crystal & space group & case & functional & mean atomic volume [A^3/atom] & expt. \\
\hline
Ni$_{3}$BAs & Cmcm, no. 63 & - & DFT (PBE) & 11.2 & - \\
Ti5NbO10 & Amm2 & - & r2SCAN meta-GGA & 11.7 & - \\
alpha-cristobalite GeO$_{2}$ & - & biaxially strained by +1.2% in the (001) plane & PET-OMat-S (machine-learned potential) & 16.0 & unstrained GeO2 (P42/mnm): volume 9.26 Å³/atom (diffraction) \\
Ge$_{2}$SSe & P4/mmm, no. 123 & - & PET-OMat-S (machine-learned potential) & 21.5 & - \\
Au$_{4}$In$_{2}$Pd$_{3}$Sb$_{3}$ & P3m1, no. 156 & - & DFT (PBE) & 23.7 & - \\
KCoF$_{3}$ & P4/mmm, no. 123 & 1.5 GPa & DFT (PBEsol) & 12.8 & KCoF3 (Pm-3m) at ambient pressure: volume 13.49 Å³/atom (diffraction) \\
Mg2TiSiO6 & R3 & -2.4% uniaxial strain along [0001] & MACE-MPA-0 (machine-learned potential) & 9.6 & - \\
Ni2Fe3 & Immm & - & MACE-MPA-0 (machine-learned potential) & 11.5 & - \\
α-Mg$_{3}$Bi$_{2}$ & - & - & r2SCAN meta-GGA & 27.8 & - \\
CaAgZn & C2/m & -1.5% biaxial strain in the (001) plane & WC & 20.8 & - \\
LiAu3 & I4/mmm & - & PBE+D3(BJ) & 16.1 & LiAu3 (Pm-3m): volume 15.68 Å³/atom (diffraction) \\
Ag$_{3}$Zn$_{2}$ & R$\bar{3}$m, no. 166 & - & PET-MAD-S 1.6 (machine-learned potential) & 16.2 & - \\
HfWO$_{5}$ & Pm, no. 6 & biaxially strained by +1% in the (100) plane & PET-OMat-S (machine-learned potential) & 14.5 & - \\
Ga$_{2}$AsBi & P$\bar{4}$m2, no. 115 & - & DFT (PBEsol) & 27.1 & - \\
Mg3ZnSe4 & Cm & - & DFT-LDA & 24.8 & - \\
B2 MgLa & Pm$\bar{3}$m, no. 221 & - & PET-OMAD-S (machine-learned potential) & 30.0 & volume 31.29 Å³/atom (diffraction) \\
Sc$_{4}$Al$_{3}$Ru & Im$\bar{3}$m, no. 229 & - & PET-OMat-S (machine-learned potential) & 18.5 & - \\
Cd$_{3}$BeZnSeTe$_{4}$ & C222, no. 21 & - & PET-OMat-S (machine-learned potential) & 30.6 & - \\
Ta$_{3}$Nb$_{5}$N$_{8}$ & P3m1, no. 156 & - & MACE-MPA-0 (machine-learned potential) & 10.9 & - \\
PtNi$_{3}$Al$_{4}$ & Pm, no. 6 & uniaxial strain ε = +3% along [010] & DFT (PBE) & 13.2 & - \\
GdZn$_{2}$Al & R$\bar{3}$m, no. 166 & - & PBE+U & 19.6 & - \\
Ba$_{3}$ZrTi$_{2}$O$_{9}$ & P4/mmm, no. 123 & biaxially strained by -3.6% in the (001) plane & PET-OMAD-S (machine-learned potential) & 12.6 & - \\
ZnSnN$_{2}$ & P$\bar{6}$m2, no. 187 & uniaxial strain ε = +2% along [1$\bar{1}$00] & PET-MAD-S 1.6 (machine-learned potential) & 12.9 & - \\
BaCaZr$_{2}$O$_{6}$ & Amm2, no. 38 & - & revPBE & 14.9 & - \\